crystal, space group, functional, result, experimental value
cubic Co4MoTi, F-43m, SevenNet-l3i5 (machine-learned potential), Voigt–Reuss–Hill shear modulus 92.46 GPa; isotropic Young's modulus in the Voigt–Reuss–Hill (VRH) scheme 246.9 GPa; elastic constant C11 339.8 GPa; elastic constant C12 204.1 GPa; elastic constant C44 113.8 GPa; polycrystalline Poisson's ratio ν (Hill average) 0.335, -
β-Ga2O3, C2/m, SevenNet-0+D3(BJ) (machine-learned potential), Voigt–Reuss–Hill shear modulus 64.29 GPa; isotropic Young's modulus in the Voigt–Reuss–Hill (VRH) scheme 169.9 GPa, "shear modulus = 88 GPa (β, 298 K, Voigt average of measured single-crystal stiffnesses), Young's modulus = 209.3 GPa (single crystal, resonant ultrasound spectroscopy)"
Sc3AlO6, Cm, MACE-MPA-0 (machine-learned potential), Voigt–Reuss–Hill shear modulus 54.69 GPa; isotropic Young's modulus in the Voigt–Reuss–Hill (VRH) scheme 144.7 GPa; polycrystalline Poisson's ratio ν (Hill average) 0.322; longitudinal wave velocity of the polycrystalline aggregate 7.769 km s⁻¹; aggregate shear-wave velocity V_S 3.978 km s⁻¹; Debye temperature from elastic constants 573.4 K, -
fluorite HfO2, -, SevenNet-l3i5 (machine-learned potential), Voigt–Reuss–Hill shear modulus 111.1 GPa; isotropic Young's modulus in the Voigt–Reuss–Hill (VRH) scheme 290.6 GPa; elastic constant C11 542.7 GPa; elastic constant C12 106.8 GPa; elastic constant C44 68.21 GPa; polycrystalline Poisson's ratio ν (Hill average) 0.308, "HfO2 (P21/c): shear modulus = 109.2 GPa (powder, sonic resonance at room temperature); HfO2 (monoclinic, P21/c): Young's modulus = 240 GPa (298 K); HfO2 (phase not stated): Poisson's ratio = 0.2"
2H-GaCuO2, -, DFT-LDA, Voigt–Reuss–Hill shear modulus 66.83 GPa; isotropic Young's modulus in the Voigt–Reuss–Hill (VRH) scheme 178.9 GPa; elastic constant C13 121.8 GPa; elastic constant C33 549.0 GPa; elastic constant C44 32.21 GPa, -
hexagonal Si3Sb4, P63/m, PET-OMAD-S (machine-learned potential), Voigt–Reuss–Hill shear modulus 9.73 GPa; isotropic Young's modulus in the Voigt–Reuss–Hill (VRH) scheme 26.79 GPa; elastic constant C11 43.53 GPa; elastic constant C12 31.34 GPa; elastic constant C13 30.79 GPa; elastic constant C33 51.98 GPa, -
cinnabar HgTe, -, r2SCAN meta-GGA, Voigt–Reuss–Hill shear modulus 9.93 GPa; isotropic Young's modulus in the Voigt–Reuss–Hill (VRH) scheme 24.15 GPa; elastic constant C11 25.74 GPa; elastic constant C12 3.20 GPa; elastic constant C13 9.42 GPa; elastic constant C33 36.49 GPa, "HgTe (F-43m): shear modulus = 14.7 GPa, Young's modulus = 39.4 GPa (290 K, Hill average from single-crystal stiffnesses)"
trigonal Mg2Hg2S3Se, P3m1, PET-OMat-S (machine-learned potential), Voigt–Reuss–Hill shear modulus 16.90 GPa; isotropic Young's modulus in the Voigt–Reuss–Hill (VRH) scheme 45.53 GPa; elastic constant C11 73.62 GPa; elastic constant C12 41.42 GPa; elastic constant C13 33.81 GPa; elastic constant C33 80.79 GPa, -
trigonal Ga3NP2, P3m1, revPBE, Voigt–Reuss–Hill shear modulus 49.25 GPa; isotropic Young's modulus in the Voigt–Reuss–Hill (VRH) scheme 124.0 GPa; elastic constant C11 147.2 GPa; elastic constant C12 56.16 GPa; elastic constant C13 42.91 GPa; elastic constant C33 193.8 GPa, -
monoclinic AlScInN3, P21, PET-OMat-S+D3(BJ) (machine-learned potential), Voigt–Reuss–Hill shear modulus 62.55 GPa; isotropic Young's modulus in the Voigt–Reuss–Hill (VRH) scheme 165.1 GPa; polycrystalline Poisson's ratio ν (Hill average) 0.320; longitudinal wave velocity of the polycrystalline aggregate 7.019 km s⁻¹; aggregate shear-wave velocity V_S 3.615 km s⁻¹; Debye temperature from elastic constants 509.6 K, -
trigonal Zn2Cl3Br, P3m1, PET-MAD-S 1.6+D3(BJ) (machine-learned potential), Voigt–Reuss–Hill shear modulus 13.47 GPa; isotropic Young's modulus in the Voigt–Reuss–Hill (VRH) scheme 34.59 GPa; elastic constant C11 79.96 GPa; elastic constant C12 34.49 GPa; elastic constant C13 8.65 GPa; elastic constant C33 25.68 GPa, -
trigonal FeAuTe2, P-3m1, PET-OMat-S (machine-learned potential), Voigt–Reuss–Hill shear modulus 15.04 GPa; isotropic Young's modulus in the Voigt–Reuss–Hill (VRH) scheme 41.75 GPa; elastic constant C11 96.55 GPa; elastic constant C12 45.96 GPa; elastic constant C13 40.77 GPa; elastic constant C33 110.8 GPa, -
monoclinic Ga2In4NAs5, C2, PET-OMat-S (machine-learned potential), Voigt–Reuss–Hill shear modulus 29.49 GPa; isotropic Young's modulus in the Voigt–Reuss–Hill (VRH) scheme 75.71 GPa, -
rhombohedral HfSrO2, R3m, MACE-MPA-0 (machine-learned potential), Voigt–Reuss–Hill shear modulus 22.94 GPa; isotropic Young's modulus in the Voigt–Reuss–Hill (VRH) scheme 62.15 GPa; elastic constant C11 116.4 GPa; elastic constant C12 87.16 GPa; elastic constant C13 23.85 GPa; elastic constant C33 141.8 GPa, -
wurtzite InN, P63mc, GFN1-xTB (tight binding), Voigt–Reuss–Hill shear modulus 28.57 GPa; isotropic Young's modulus in the Voigt–Reuss–Hill (VRH) scheme 76.25 GPa; elastic constant C11 118.8 GPa; elastic constant C12 56.96 GPa; elastic constant C13 52.34 GPa; elastic constant C33 131.0 GPa, "C12 = 104 GPa (298 K); InN (P63mc): C11 = 225 GPa (film, grazing-incidence inelastic x-ray scattering), C13 = 108 GPa (film, grazing-incidence inelastic x-ray scattering), C33 = 265 GPa (film, grazing-incidence inelastic x-ray scattering)"
tetragonal HfPbBa2O6, P4/mmm, MACE-MPA-0 (machine-learned potential), Voigt–Reuss–Hill shear modulus 73.10 GPa; isotropic Young's modulus in the Voigt–Reuss–Hill (VRH) scheme 185.1 GPa, -
LiCdSn, P63/mmc, PET-OMAD-S (machine-learned potential), Voigt–Reuss–Hill shear modulus 14.27 GPa; isotropic Young's modulus in the Voigt–Reuss–Hill (VRH) scheme 39.22 GPa; elastic constant C11 83.51 GPa; elastic constant C12 56.84 GPa; elastic constant C13 27.00 GPa; elastic constant C33 83.85 GPa, -
trigonal Cd3MgSe4, P3m1, MACE-MPA-0 (machine-learned potential), Voigt–Reuss–Hill shear modulus 14.06 GPa; isotropic Young's modulus in the Voigt–Reuss–Hill (VRH) scheme 37.80 GPa; elastic constant C11 60.33 GPa; elastic constant C12 34.11 GPa; elastic constant C13 26.65 GPa; elastic constant C33 69.27 GPa, -
trigonal PtCoRuSi6, P3m1, PET-OMat-S (machine-learned potential), Voigt–Reuss–Hill shear modulus 38.55 GPa; isotropic Young's modulus in the Voigt–Reuss–Hill (VRH) scheme 106.9 GPa; elastic constant C11 203.6 GPa; elastic constant C12 115.3 GPa; elastic constant C13 144.1 GPa; elastic constant C33 198.4 GPa, -
wurtzite SiGe, P63mc, r2SCAN meta-GGA, Voigt–Reuss–Hill shear modulus 62.31 GPa; isotropic Young's modulus in the Voigt–Reuss–Hill (VRH) scheme 150.1 GPa; relative energy E_rel (reference: P-6m2 structure) 3.97 meV per atom; polycrystalline Poisson's ratio ν (Hill average) 0.205; calculated Vickers hardness (empirical relation) 9.408 GPa, -
tetragonal ZrSF2, P4/mmm, AM05, Voigt–Reuss–Hill shear modulus 40.06 GPa; isotropic Young's modulus in the Voigt–Reuss–Hill (VRH) scheme 104.4 GPa; elastic constant C11 216.1 GPa; elastic constant C12 8.53 GPa; elastic constant C13 12.15 GPa, -
Hf4S7Se, R3m, PET-OMAD-S (machine-learned potential), Voigt–Reuss–Hill shear modulus 28.60 GPa; isotropic Young's modulus in the Voigt–Reuss–Hill (VRH) scheme 70.59 GPa; elastic constant C11 84.78 GPa; elastic constant C12 24.95 GPa; elastic constant C13 21.27 GPa; elastic constant C33 93.47 GPa, -
CuAu-I ordered GaInAs2, -, optB88-vdW, Voigt–Reuss–Hill shear modulus 28.77 GPa; isotropic Young's modulus in the Voigt–Reuss–Hill (VRH) scheme 73.06 GPa; elastic constant C11 97.19 GPa; elastic constant C12 22.28 GPa; elastic constant C13 39.21 GPa; elastic constant C33 80.35 GPa, -
cubic Cr4InCuS8, F-43m, MACE-MPA-0 (machine-learned potential), Voigt–Reuss–Hill shear modulus 36.70 GPa; isotropic Young's modulus in the Voigt–Reuss–Hill (VRH) scheme 95.77 GPa; elastic constant C11 123.5 GPa; elastic constant C12 60.78 GPa; elastic constant C44 40.77 GPa; polycrystalline Poisson's ratio ν (Hill average) 0.305, -